{"formula": "CuAg₂NiO₄", "sg": "#10", "case": "+1% biaxial strain parallel to (001), zero out-of-plane strain", "xc": "r²SCAN", "density of states within about 0.2 eV of the Fermi level [states/eV per atom]": 0.287, "spin polarisation near the Fermi level [%]": 6.12, "largest spin moment on one atom [μB]": 0.859, "energy relative to the unstrained cell [meV/atom]": 2.002, "mean in-plane stress, positive in tension [GPa]": 3.116}
{"formula": "ordered Rb₀.₅K₀.₅CuC₂", "sg": "#115", "xc": "MGGAC", "mean electron mass [m_e]": 0.45}
{"formula": "Co₃RuGeSi₃", "sg": "#146", "case": "-3% biaxial strain parallel to (0001), zero out-of-plane strain", "xc": "PBEsol", "net moment [μB/atom]": 0.1}
{"formula": "HgB₂GeO₆", "sg": "#148", "xc": "PBEsol", "volume [Å³/atom]": 10}
{"formula": "ordered Mg₀.₄Zn₀.₆S₀.₄Se₀.₆", "sg": "#44", "xc": "WC", "volume [Å³/atom]": 23}
{"formula": "Ni₂PdTiGe₂", "sg": "#99", "xc": "r²SCAN", "net moment [μB/atom]": 0.2}
{"formula": "Pb₄H₆Cl₁₀Si₄", "sg": "#2", "case": "under 4.5 GPa", "xc": "GLLB-SC", "calculated band gap [eV]": 2.9}
{"formula": "Ag₃Pt₄W", "sg": "#139", "xc": "r²SCAN", "bulk modulus [GPa]": 186}
{"formula": "γ-zirconium monohydride", "sg": "#131", "xc": "PET-MAD-S 1.6 (machine-learned potential)", "volume [Å³/atom]": 13, "experiment": "volume 13.01 Å³/atom (diffraction)"}
{"formula": "Ir₄Hf₃Si₄", "sg": "#71", "xc": "r²SCAN", "volume [Å³/atom]": 16}
{"formula": "TiSi3NbC5", "sg": "P3m1", "case": "-0.5% uniaxial strain along [0001]", "xc": "CHGNet 0.3.0 (machine-learned potential)", "energy relative to the unstrained cell [meV/atom]": 0.198, "uniaxial stress, positive in tension [GPa]": -1.006}
{"formula": "Cd4MnPd5", "sg": "P4/mmm", "case": "spins alternating (100) planes", "xc": "PBEsol", "density [g/cm³]": 10.74, "mean distance to the nearest neighbour [Å]": 2.755}
{"formula": "Cu2Ga2S3Te", "sg": "C2", "xc": "PBEsol", "bulk modulus [GPa]": 77}
{"formula": "WO3", "sg": "Pbcn", "xc": "TASK", "remark": "doubtful", "hole mass (harmonic mean over directions) [m_e]": 1.893}
{"formula": "zirconium monophosphide", "sg": "#194", "xc": "PBEsol", "density [g/cm³]": 5.469, "mean distance to the nearest neighbour [Å]": 2.652, "lattice constant a [Å]": 3.637, "lattice constant c [Å]": 6.477, "mean distance from the Zr site to its 8 nearest neighbours [Å]": 2.798, "experiment": "ZrP (phase not stated): density 5.498 g/cm³ (X-ray)"}
{"formula": "selenium dioxide", "sg": "#135", "xc": "HSE06+D3(BJ)", "calculated band gap [eV]": 5.0}
{"formula": "PbAg2IrF8", "sg": "P2/m", "xc": "optPBE-vdW", "remark": "doubtful: it includes the strain energy of another functional's geometry", "energy of formation [eV/atom]": -1.7}
{"formula": "Ga₄V₂Sc", "sg": "#139", "xc": "HSEsol", "calculated band gap [eV]": 0.0}
{"formula": "ordered Hf₁.₅Zr₂.₅Zn", "sg": "#38", "xc": "rMS-RPBEl", "calculated band gap [eV]": 0.0}
{"formula": "NiAs-type magnesium telluride", "case": "+1% strain along [11̄00], no Poisson relaxation", "xc": "HSE06", "mean electron mass [m_e]": 0.27}
{"formula": "R-niobium pentoxide", "sg": "#12", "xc": "HSE06", "calculated band gap [eV]": 3.8, "experiment": "Nb2O5 (amorphous): band gap 3.4 eV"}
{"formula": "Ni₂PdLu₃", "sg": "#123", "xc": "r²SCAN", "density of states within about 0.2 eV of the Fermi level [states/eV per atom]": 0.571}
{"formula": "Sn₃Hf₂S₄Se₆", "sg": "#156", "case": "+1.5% equibiaxial strain in (0001)", "xc": "r2SCAN+rVV10", "mean electron mass [m_e]": 0.55}
{"formula": "VAu2", "sg": "Cmcm", "case": "+2.4% biaxial strain in the (010) plane", "xc": "HSE06", "net moment [μB/atom]": 0.0}
{"formula": "chromium diantimonide", "sg": "#34", "xc": "PET-OMat-S (machine-learned potential)", "volume [Å³/atom]": 24, "experiment": "CrSb2 (Pnnm): volume 22.59 Å³/atom (diffraction)"}
{"formula": "WHfN₂", "sg": "#174", "case": "-1.6% equibiaxial strain in (101̄0)", "xc": "sX-LDA", "density of states within about 0.4 eV of the Fermi level [states/eV per atom]": 0.123}
{"formula": "AlBN₂", "sg": "#115", "xc": "LDA", "calculated band gap [eV]": 2.5}
{"formula": "Cd₃BeSe₂Te₂", "sg": "#25", "case": "with the lattice vectors of BeHg₃Se₂Te₂", "xc": "revM11", "onset of strong absorption (10 per μm) [eV]": 6.285, "reflectance at 589 nm [%]": 12.01, "refractive index at 589 nm": 2.061, "extinction coefficient at 589 nm": 0.000, "refractive index at 193 nm": 2.651, "extinction coefficient at 193 nm": 0.166}
{"formula": "MnFe4Co2Pd", "sg": "I4/mmm", "xc": "rVV10", "energy of formation [eV/atom]": 0.1}
{"formula": "HgPdF₆", "sg": "#148", "xc": "r²SCAN", "energy of formation [eV/atom]": -1.5}
{"formula": "Y₄CGa₂", "sg": "#139", "xc": "HSE06", "shear modulus (Hill average) [GPa]": 32.52, "Young's modulus (Hill average) [GPa]": 84.16, "elastic constant C11 [GPa]": 156.0, "elastic constant C12 [GPa]": 8.40, "elastic constant C13 [GPa]": 42.80, "elastic constant C33 [GPa]": 112.7}
{"formula": "RbLiHfF6", "sg": "P312", "xc": "WC", "remark": "doubtful: it includes the strain energy of another functional's geometry", "energy of formation [eV/atom]": -3.4}